Simulation summary

HSE06 hybrid DFT predicts that the (100) surface of CaZn2Al2 (I4/mmm) (8.2 Å film) (remark: doubtful) has a WF of 3.91 eV.
GGA-PBEsol gives the neutral Ru_i defect in Ba3CaRu2O9 (P6_3/mmc) (30-site supercell) (remark: not the ground state) a net spin magnetisation per cell of 8 μB and a largest on-site spin moment of 1.115 μB.
GGA-PBEsol predicts that the W_Si defect in magnesium orthosilicate (Cmc2_1) (1 out of 10) (remark: doubtful: two programs disagree under PBEsol) has a largest on-site spin moment of 0.902 μB.
MACE-MPA-0+D3(BJ) (machine-learned potential) gives a neutral H interstitial in Y2PbTe4 (P-1) (35-atom cell, from the pure elements) a formation energy of 0.64 eV.
r2SCAN meta-GGA gives Mn2Fe4Ni(11-20) surface (R-3m) (4.8 Å slab) (remark: doubtful) a WF of 3.83 eV.
HSE06 hybrid DFT predicts that B2 CoGa (Pm-3m) has a mean density of states in a window of roughly ±0.4 eV centred on E_F of 0.348 states/eV per atom.
r2SCAN meta-GGA predicts that the neutral v_Sb defect in RuSbP (Pmn2_1) (24-site supercell) has an average outward movement of the atoms coordinating the defect site of 0.180 Å and a max. displacement of host atoms of 0.303 Å.
r²SCAN+SOC predicts that the (100) surface of CaHf2Ir2 (I4/mmm) (8.8 Å film) has a mean density of states in a window of roughly ±0.2 eV centred on E_F of 0.727 states/eV per atom.
Measurements on undoped Sr2SnO4 (Cmce) find an optical gap of 4.6 eV (roughly, at an unstated temperature, by optical absorption). evGW0@r²SCAN predicts that the S_O defect (site 1 of 3) in strontium orthostannate (P4_2/ncm) (1 out of 16) has a computed largest energy gap near the Fermi level of 4.205 eV and a computed energy gap between occupied and unoccupied states of 4.205 eV.
GGA-PBEsol predicts that the (001) surface of ScNi2Ge3 (I4/mmm) (11.9 Å film) has a mean density of states in a window of roughly ±0.2 eV centred on E_F of 0.736 states/eV per atom.
GGA-PBEsol gives the neutral v_Bi defect in YAg9Bi2 (P-1) (36-site supercell) a mean density of states in a window of roughly ±0.4 eV centred on E_F of 0.421 states/eV per atom.
GGA-PBEsol gives PtAu(100) surface (Cmmm) (6.9 Å slab) a mean density of states in a window of roughly ±0.2 eV centred on E_F of 0.921 states/eV per atom.
r2SCAN meta-GGA predicts that hexagonal SrNiO3 (P63/mmc) has a formation energy of -1.94 eV/atom.
vdW-DF-cx predicts that LaPdCd(10-10) surface (P-62m) (19.8 Å slab) has a mean density of states in a window of roughly ±0.2 eV centred on E_F of 0.744 states/eV per atom.
rVV10 gives a free-standing 2D crystal of Sr2ZnO2I2 (I4/mmm) (N = 2 layers) an ionization potential of 5.43 eV.
HSE06 hybrid DFT gives a (10-10) thin film of HfNbCSn (slab thickness of about 8 Å) a mean density of states in a window of roughly ±0.2 eV centred on E_F of 0.486 states/eV per atom.
HSE06+D3 predicts that InSb3SeSTe4 (Pm) has an energy of mixing ΔE_mix (reference states: InSb3S2Te4 and InSb3Se2Te4, both in space group Pm) of 2.627 meV atom⁻¹.
PET-MAD-S 1.6 (machine-learned potential) predicts that a free-standing 2D crystal of AuBi2F12 (P-1) (1L nanosheet) (remark: doubtful: it includes the strain energy of another functional's geometry) has a formation energy of -1.71 eV/atom.
r2SCAN meta-GGA predicts that the (110) surface of HfTi4C5 (I4/m) (9.8 Å film) has a surface energy σ of 2.69 J/m².
r2SCAN meta-GGA gives a neutral F vacancy (site 2 of 3) in MoF5 (C2/c) (36-atom cell) a net spin magnetisation per cell of 7 μB and a largest on-site spin moment of 1.054 μB.
GGA-PBEsol predicts that Fe3As(10-10) surface (P6_3/mmc) (8.7 Å slab) has an average nearest-neighbor distance ⟨d_NN⟩ of 2.430 Å, a vertical distance between the film's topmost and bottommost nuclei of 7.436 Å and a smallest interatomic separation of 2.373 Å.
GGA-PBEsol predicts that Ga2AlP3 (I-4m2) has a mean high-frequency relative permittivity of 9.828 and a mean long-wavelength refractive index of 3.135.
GGA-PBEsol predicts that TiV2Mo(110) surface (F-43m) (6.5 Å slab) has a computed electronic band gap of 0.00 eV.
r2SCAN meta-GGA gives the neutral Ru_Al defect (8-fold site) in Ru3CoNi2Al6 (I4/mmm) (24-atom supercell, referenced to the pure elements) a formation energy of 2.83 eV.